Calculated properties

MoSSe in P-6m2, -0.8% biaxial strain in the (0001) plane | hybrid DFT (HSE06) | calculated E<sub>g</sub>: 1.23 eV [observed: MoSSe (P3m1): optical gap = 1.78 eV (film, 1 layer, 0 K, photoluminescence of the neutral exciton)]
rocksalt magnesium monoxide | WC | CBM effective mass: 0.35 m₀
WSSe, sheet | MS2 | electron affinity (EA): 3.87 eV
tin(IV) oxide in P3<sub>2</sub>21 | DFT (PBEsol) | CBM effective mass: 0.31 m₀ [observed: SnO2 (P42/mnm): electron mass = 0.3 m_e (density-of-states)]